Simulation summary

When Cs2AgBiBr6 (Fm-3m) is measured, the highest zone-centre phonon is 175 cm⁻¹ (single crystal, Raman spectroscopy at 532 nm). With PBE+D3, we obtain for CABB (Cs2AgBiBr6) (#225) (remark: without LO-TO splitting) a highest zone-center phonon frequency of 173 cm-1.
In experiments on Nb (Im-3m), the volume is 18.07 Å³/atom (diffraction). With revPBE, we obtain for niobium metal (Nb) a volume of 18.3 Å³/atom.
In the lab, YCl3 (C2/m) shows a volume of 31.05 Å³/atom (diffraction). Calculations on YCl3 (C2/m) with rev-vdW-DF2 yield a volume of 30.1 Å³/atom.
Experimentally, HoPt3 (Pm-3m) has a = 4.058 Å (ordered Cu3Au type). Calculations on HoPt3 (#221) with HSE yield a lattice constant a of 4.069 Å.
When TlTiO(PO4) (Pna21) is measured, a = 12.906, b = 6.468, c = 10.519 Å (293 K, diffraction, on the paper's own axes). Calculations on KTP-type thallium titanyl phosphate with GGA-PBE yield a lattice constant a of 13.121 Å, a lattice constant b of 6.576 Å and a lattice constant c of 10.695 Å.
With GGA-PBE, we obtain for erbium orthophosphate (ErPO4) (#141) (remark: the highest of several in any direction) a LO phonon at Γ of 1141 cm⁻¹.
When MgF2 (P42/mnm) is measured, the highest zone-centre phonon is 511.2 cm⁻¹ (rutile, single crystal, 300 K, Raman spectroscopy). Calculations on rutile MgF2 (P42/mnm) with r2SCAN-L (remark: without LO-TO splitting) yield a highest zone-center phonon frequency of 518 cm-1.
Experiment gives La2Hf2O7 (Fd-3m) a = 10.78 Å (pyrochlore). Calculations on pyrochlore lanthanum hafnium oxide (#227) with GGA-PBEsol yield a lattice constant a of 10.709 Å.
Calculations on Ba2TiGe2O8 (Cmm2) with r2SCAN0 yield an electronic permittivity of 3.01.
In experiments on La10OSe14 (I41/acd), the volume is 26.70 Å³/atom (293 K, diffraction). Calculations on La10OSe14 (I41/acd) with AM05 yield a volume of 26.0 Å³/atom.
As measured, Na2In2GeS6 (Cc) has a band gap of 3.17 eV (powder, 298 K, UV-vis diffuse reflectance). Calculations on Na2In2GeS6 (Cc) (on the r2SCAN+rVV10 structure) with G₀W₀@r2SCAN, plus r2SCAN's shift by spin-orbit coupling yield a calculated least direct gap of 4.08 eV.
Calculations on cubic Laves phase NbCo2 with r²SCAN yield a spin moment of Nb of 0.29 μB and a spin moment of Co of 1.60 μB.
Calculations on wolframite-type MgWO4 (P2/c) with RPBE (remark: the highest of several in any direction) yield a LO phonon at Γ of 871 cm⁻¹.
With r²SCAN, we obtain for Ce6Si4S17 (#2) a lattice constant a of 9.004 Å, a lattice constant b of 10.058 Å, a lattice constant c of 14.372 Å, a cell angle α of 82.14 degrees, a cell angle β of 86.82 degrees and a cell angle γ of 89.30 degrees.
In the lab, CsBiGeS4 (monoclinic) shows a band gap of 2.28 eV. With HSE06 with spin-orbit coupling, we obtain for CsBiGeS4 (#14) (after r2SCAN+rVV10 structural relaxation) a calculated band gap of 2.17 eV.
As measured, BaMnO3 (P63/mmc) has an ordered moment of 1.31 μB (for Mn, 1.7 K, neutron powder diffraction). With rVV10, we obtain for barium manganite (BaMnO3) (#186) a spin moment of Mn of 2.18 μB.